Hf3C2P (P-3m1) / GGA-PBEsol / bulk modulus K 208 GPa
GaAl3N4 (Amm2) / HSE / computed E_g^dir 4.495 eV; vs measured: Al0.75Ga0.25N (alloy, wurtzite, P63mc): band gap = 5.25 eV (film, 300 K, deep-UV photoluminescence)
Ti4C2SnP (P-6m2) / HSE / near-Fermi-level density of states (DOS, window half-width ≈ 0.2 eV) 0.245 states/eV per atom
InSn (P4/mmm), at 3 GPa / MACE-MPA-0 (machine-learned potential) (remark: doubtful: it relaxed to a cell whose proportions differ from the given one's by over 8%) / lowest zone-center optical phonon frequency (negative if imaginary) 43.10 cm-1